Simulation summary

Within GFN1-xTB (tight binding), In3Ga2AlN6 (P3m1) is found to have a frequency of the lowest Γ-point optical mode (negative values denote imaginary frequencies) of 39.59 cm-1.
Within PBE+rVV10L, stannite-type CuZn2GaS4 (+2% uniaxial strain along [001]) is found to have an electron effective mass of 0.16 m_0.
ordered W0.5Mo0.5Se0.5S0.5Te (P3m1) (+0.8% uniaxial strain along [11-20]) was studied in rev-vdW-DF2 (remark: doubtful), where its electron effective mass equals 0.91 m_0.
Within DFT-PBEsol, YNbC2 (R-3m) is found to have a volume per atom of 13 Å^3/atom.
ordered Na0.5Li0.5C (C2) was studied in PET-OMAD-S (machine-learned potential), where its frequency of the lowest Γ-point optical mode (negative values denote imaginary frequencies) equals 57.84 cm-1.
Within MACE-MPA-0 (machine-learned potential), ordered Ba2Sb0.5As0.25P0.25 (Amm2) (remark: without LO-TO splitting) is found to have a highest optical phonon frequency at Γ of 133 cm-1.
Experiment gives TiO2 (P42/mnm) a volume of 10.39 Å³/atom (300 K, diffraction). Within DFT-PBE, TiO2 (titanium dioxide) (P6222) is found to have a volume per atom of 20 Å^3/atom.
RbCaInP2 (P-4m2) was studied in MACE-MPA-0 (machine-learned potential), where its frequency of the lowest Γ-point optical mode (negative values denote imaginary frequencies) equals 30.79 cm-1.
Within DFT-PBEsol, ordered Si0.5Sn0.5 (Pmma) (-3.6% biaxial strain in the (100) plane) is found to have a volume per atom of 25 Å^3/atom.
BaSc2HfO6 (R32) was studied in SevenNet-l3i5 (machine-learned potential), where its formation energy per atom equals -3.2 eV per atom.
Mg2Cd2S3Se (Cmmm) (+2% biaxial strain in the (010) plane) was studied in DFT-r2SCAN, where its calculated band gap equals 0.5 eV.
When unstrained ZnO (zinc blende, F-43m) is measured, the band gap is 3.27 eV. Within GW (G0W0 from LDA), ZnO (F-43m) (+1.5% uniaxial strain along [111]) is found to have a calculated direct gap E_g,dir of 2.122 eV.
Within DFT-PBE, ordered Ba0.5Ca0.5F2 (R-3m) is found to have an a-axis lattice constant of 4.211 Å, a lattice constant c of 40.67 Å, a theoretical density of 4.043 g/cm3, a nearest-neighbor distance averaged over all atoms of 2.451 Å, a shortest F–neighbor distance in the first coordination shell of 2.282 Å and a longest F bond length in the first coordination shell of 3.187 Å.
Within PET-OMat-S (machine-learned potential), ordered Hf0.5Zr0.5 (Pm-3m) is found to have a volume per atom of 22 Å^3/atom.
Within DFT-PBE, ZnSnPSb (Pmm2) is found to have a calculated band gap of 0.0 eV.
Within DFT-r2SCAN, cubic perovskite strontium zirconate (remark: doubtful) is found to have a harmonic average of the effective mass of holes over crystal directions of 1.271 m_0.